Simulation summary

| Compound | Symmetry | Case | expt. | Method | Remark | Result |
|---|---|---|---|---|---|---|
| tetragonal CdHf2 | I4/mmm | - | - | Ziman's formula (on r²SCAN's electron-phonon coupling, with PBEsol's spin-orbit correction) | - | phonon-limited TCR at 300 K (r2SCAN, including any SOC correction) 0.346 % per K |
| hexagonal Ag3Pd2Sr | P6/mmm | - | - | DFT (r2SCAN) | - | magnetic moment per atom 0.00 μ_B/atom |
| monoclinic B2Er2K2O10Se | P2_1/c | (001) surface plane | - | DFT (r2SCAN) | - | surface energy per unit area 0.87 J/m2 |
| trigonal Cd2MgO3 | P-3m1 | carriers: holes | - | HSE06 with spin-orbit coupling where it matters, at 300 K | - | HSE06 hole DOS mass 7.29 m_0 |
| chalcopyrite As2MgSi | - | - | - | hybrid DFT (HSE06) | - | largest principal value of the lattice thermal conductivity tensor at 300 K (HSE06, phonon BTE) 19.93 W/(m K); ΔκL/κL from natural to isotopically pure composition (HSE06, 300 K) 1.17 % |
| orthorhombic AlGaO4Zn | Imma | - | - | AMSET without the carriers' screening of phonons (r²SCAN's bands fitted to HSE06's, with spin-orbit coupling) | - | μe (AMSET, 600 K) 38 cm²/(V s); (S²σ)_max (n-type, T = 600 K, AMSET) 1.9 μW/(cm K²); AMSET-predicted Seebeck coefficient α at 600 K for 10¹⁹ cm⁻³ electron doping -202 uV/K; maximum n-type thermoelectric figure of merit at 600 K for an assumed κL 0.10; AMSET electron mobility along the second-best axis at 600 K 36 cm²/(V s); 1/τ_POP (electrons, pure crystal, 600 K) 136.8 per ps |
| monoclinic O9Sr2V3 | Cc | (010) surface plane | - | DFT (r2SCAN) | - | ionization potential 5.01 eV |
| cubic Cr2MgO4 | Fd-3m | temperature: 300 | - | DFT (PBEsol) | - | four-phonon scattering fraction for heat-carrying phonons at 300 K (BTE, PBEsol) 10.8 %; thermal-conductivity-weighted median phonon mean free path Λ50 at 300 K (Boltzmann transport, PBEsol) 158.4 nm |
| orthorhombic AuKO2 | Pmmm | - | volume = 15.75 Å³/atom (diffraction) | r²SCAN+rVV10 | - | mean atomic volume 15.4 Å3/atom |
| cubic CoV | Pm-3m | - | - | DFT (r2SCAN) | - | modulus of rigidity 105 GPa; Young's modulus (Y) 270 GPa |
| Cu3SiS4 | I-42m | - | - | DFT (r2SCAN) | - | calculated density 4.14 g/cm^3; energy above the lowest-energy combination of other phases -18 meV/atom; atomization energy per atom 4.05 eV/atom; electronic density of states at the Fermi level N(EF) 0.83 per eV per atom |
| Heusler GeMnPd2 | Fm-3m | - | - | DFT (r2SCAN) | - | formation energy -0.42 eV/atom |
| Ni4InSb | Cmcm | - | - | r²SCAN+rVV10 | - | bulk modulus K 161 GPa |
| AgSn4Se8 | R-3m | - | - | r²SCAN+rVV10 | - | modulus of rigidity 24 GPa; Young's modulus (Y) 60 GPa |
| monoclinic AlO5Ti2 | C2/m | - | - | DFT (r2SCAN) | the magnetic order is undecided | max. atomic moment 0.42 Bohr magnetons; magnetization 0.13 T; Fermi-level spin polarization magnitude 100 %; energy by which FM order is favored over the best competing order 0.0 meV per magnetic atom |
| CaC2-type BaO2 | - | - | density = 5.43 g/cm³ (tetragonal) | r²SCAN0 | - | theoretical minimum vertical gap between the valence and conduction bands 4.74 eV; calculated density 5.73 g/cm^3; energy above the lowest-energy combination of other phases -230 meV/atom |
| orthorhombic ClGaTe | Pnnm | - | - | rev-vdW-DF2 | - | theoretical band gap 1.98 eV |
| tetragonal CdSb4Sn2Zn | I-4 | - | - | HSE06, intrinsic part, bands filled at 300 K | - | σSH (HSE06) -2 ħ/e S/cm; SHC for spin along the spin-current direction (HSE06) 0 ħ/e S/cm |
| tetragonal B2FeV2 | P4/mbm | - | - | DFT (r2SCAN) | - | magnetic moment per atom 0.00 μ_B/atom |
| monoclinic ClI3Nb | C2/m | - | - | TASK | - | theoretical smallest vertical gap minus fundamental gap at the TASK level 0.05 eV |
| HfZr4N5 | I4/m | - | - | the bands' velocities (r²SCAN, with PBEsol's spin-orbit correction) | - | plasma frequency (r2SCAN, with any SOC correction) 7.90 eV |
| orthorhombic Ir3MgSc2 | Cmmm | - | - | DFT (r2SCAN) | - | magnetic moment per atom 0.00 μ_B/atom |
| cubic Au3La3Sb4 | I-43d | - | - | DFT (r2SCAN) | - | bulk modulus K 78 GPa |
| orthorhombic In3Sc7 | Cmmm | - | - | DFT (r2SCAN) | - | bulk modulus K 66 GPa |
| CdAs2 | I4122 | - | - | TASK | - | theoretical smallest vertical gap minus fundamental gap at the TASK level 0.77 eV |
| La3Ag2Zn2Si4 | Immm | (017) surface | - | DFT (r2SCAN) | - | surface energy per unit area 1.12 J/m2 |
| monoclinic GaLaSe2 | Pm | - | - | r²SCAN+rVV10 | - | κ_lat along the a axis at 300 K from the phonon Boltzmann equation in r2SCAN 3.47 W/(m K); r2SCAN lattice thermal conductivity κL in the b direction at 300 K from the phonon Boltzmann equation 3.42 W/(m K); lattice thermal conductivity along [001] at 300 K obtained by solving the BTE with r2SCAN force constants 3.96 W/(m K); thermal-conductivity-weighted median phonon mean free path at 300 K from r2SCAN BTE calculations 27.9 nm; lattice contribution to the thermal conductivity at 300 K (directional average, single isotope per element, r2SCAN + BTE) 3.60 W/(m K); four-phonon contribution to the total scattering rate of heat-carrying phonons at 300 K (BTE, r2SCAN) 5.8 % |
| monoclinic Mg3S2Se | Cc | - | - | derived from AMSET without the carriers' screening of phonons (r²SCAN's bands fitted to HSE06's, with spin-orbit coupling), and from the phonons' Boltzmann equation (r²SCAN) | - | ZT_max (p-type, T = 900 K, κph scaled from 300 K) 0.075 |
| hexagonal AsBO3Sr3 | P6_3/mmc | - | - | DFT (r2SCAN) | - | κ_lat along the a axis at 300 K from the phonon Boltzmann equation in r2SCAN 2.96 W/(m K); r2SCAN lattice thermal conductivity κL in the b direction at 300 K from the phonon Boltzmann equation 2.96 W/(m K); lattice thermal conductivity along [001] at 300 K obtained by solving the BTE with r2SCAN force constants 2.56 W/(m K); thermal-conductivity-weighted median phonon mean free path at 300 K from r2SCAN BTE calculations 21.8 nm; lattice contribution to the thermal conductivity at 300 K (directional average, single isotope per element, r2SCAN + BTE) 2.90 W/(m K); four-phonon contribution to the total scattering rate of heat-carrying phonons at 300 K (BTE, r2SCAN) 7.8 % |
| AlTa2O6 | Cmmm | - | - | DFT (r2SCAN) | - | calculated density 8.35 g/cm^3; energy above the lowest-energy combination of other phases 41 meV/atom; atomization energy per atom 7.12 eV/atom |
| MgHgSn2As4 | I-4 | - | - | r²SCAN+rVV10 | - | formation energy -0.22 eV/atom |
| orthorhombic InSbSi | Imm2 | - | - | r²SCAN+rVV10 | - | magnetic moment per atom 0.00 μ_B/atom |